Computed values

ZrSeS (P-3m1) | PBE+D3(BJ) | cell volume per atom 23 A^3/atom
potassium aluminum molybdate (P-3m1), +1.2% biaxial strain in the (0001) plane | LDA (remark: doubtful) | harmonic mean of the directional hole effective masses 2.746 m₀
α-Sn (Fd-3m) | SevenNet-l3i5 (machine-learned potential) | hardness (Vickers, empirical estimate) 0.900 GPa | longitudinal acoustic velocity (polycrystalline average) 2.548 km/s | S-wave velocity of the polycrystalline material 1.055 km/s | Debye characteristic temperature from elastic data 106.9 K; vs measured: Debye temperature = 210 K (gray); Sn (I41/amd): Knoop hardness = 7.2 kgf/mm² (polycrystal, 25 g load), longitudinal speed of sound = 3.3 km/s (isotropic), transverse speed of sound = 1.67 km/s (polycrystal, 295 K)
GaAlO3 (R3m), +2% biaxial strain in the (0001) plane | PBEsol | cell volume per atom 10 A^3/atom